DFT results

[MS2] Pb3O4 (P42/mbc): V/N = 18.6 Å³/atom [experiment: volume = 18.20 Å³/atom (293 K, diffraction)]
[r²SCAN0] cubic SrF₂: formation energy from the elements = -4.32 eV per atom [experiment: formation enthalpy = -289 kcal/mol (298 K)]
[PBE+D3] gamma AlTi: bulk modulus B0 = 124 GPa [experiment: AlTi (γ, P4/mmm): bulk modulus = 111 GPa]
[GGA-PBE] CrPdO₂ delafossite: bulk modulus B0 = 168 GPa
[BEEF-vdW] GdRu2 (P63/mmc): formation energy from the elements = -0.26 eV per atom [experiment: formation enthalpy = -65.1 kJ/mol (powder, direct synthesis calorimetry)]
[LAK] pyrochlore-type Zr₂La₂O₇: V/N = 14.8 Å³/atom [experiment: volume = 14.26 Å³/atom (diffraction)]
[r²SCAN+D4] rutile (TiO₂): elastic modulus C33 = 522 GPa, elastic modulus C44 = 130 GPa, elastic modulus C66 = 242 GPa [experiment: C33 = 484 GPa (single crystal, 300 K), C44 = 125 GPa (rutile, single crystal, 293 K), C66 = 194 GPa (rutile, single crystal, 293 K)]
[PBE0] hexagonal YAlO3 (P63/mmc), on the r2SCAN structure: calculated E_gap = 6.08 eV
[GGA-PBE] CsCl-type PdLu: formation energy from the elements = -0.91 eV per atom
[RPBE] Heusler SnZrNi₂: formation energy from the elements = -0.47 eV per atom
[optB86b-vdW] V₃BiPb₃O₁₂ (Cc, no. 9): formation energy from the elements = -2.06 eV per atom
[MS2] B2 CuSc (Pm-3m, no. 221): a = 3.232 angstrom [experiment: a = 3.257 Å (experimental lattice constant quoted from earlier work)]
[PBE0] scheelite-type SrMoO4 (I41/a): a = 5.418 angstrom, length of lattice vector c = 12.043 angstrom [experiment: a = 5.395, c = 12.026 Å (diffraction)]
[HSE06+D3] NaCl-type YbS: highest Γ-point phonon frequency including LO-TO splitting = 280 cm^-1, wavenumber of the LO mode at the zone centre = 280 cm^-1 [experiment: zone-centre LO phonon = 272 cm⁻¹ (IR)]
[DD-r²SCANH with spin-orbit coupling] Zn2In2S5 (R3m), on the r2SCAN+rVV10 structure: calculated min. direct gap = 1.06 eV [experiment: band gap = 2.65 eV (IIIa, 77 K, direct, E perpendicular to c, reflection)]
[HSE06] Bi₂Cs₃I₆Cl₃ (P-3m1, no. 164): formation energy from the elements = -1.22 eV per atom
[rVV10] CuCa₂O₃ (Immm, no. 71): elastic modulus C33 = 255 GPa, elastic modulus C44 = 100 GPa, elastic modulus C66 = 36.0 GPa
[HSEsol] Co₃S₄ (Fd-3m, no. 227): spin moment of cobalt = 2.38 Bohr magnetons
[revPBE] ZnNa₂Ge₂S₆ (Cc, no. 9) (remark: it relaxed far from the starting structure): calculated E_gap = 2.23 eV [experiment: band gap = 3.25 eV]
[revPBE+D3] α′-Ga₂S₃ (Cc, no. 9): V/N = 20.8 Å³/atom [experiment: volume = 21.34 Å³/atom (294 K, diffraction)]
[HSE06] FeSi-type OsSi: formation energy from the elements = -0.52 eV per atom [experiment: formation enthalpy = -65.2 kJ/mol (298 K)]
[r²SCAN+rVV10] Pb₃B₃O₁₀N (Pnma, no. 62): binding energy per atom relative to free atoms = 5.39 eV per atom
[HSE06] o-Fe₇C₃ (Pnma, no. 62) (remark: it relaxed far from the starting structure): bulk modulus B0 = 145 GPa [experiment: Fe7C3 (phase not stated): bulk modulus = 186 GPa (300 K, ferromagnetic, powder X-ray diffraction)]
[LAK] rutile SnO₂ (P4₂/mnm, no. 136): elastic modulus C33 = 414 GPa, elastic modulus C44 = 91.7 GPa, elastic modulus C66 = 200 GPa [experiment: C33 = 449.6 GPa (cassiterite (rutile structure), 298 K), C44 = 103 GPa (single crystal, ultrasonic pulse superposition), C66 = 207.4 GPa (cassiterite (rutile structure), 298 K)]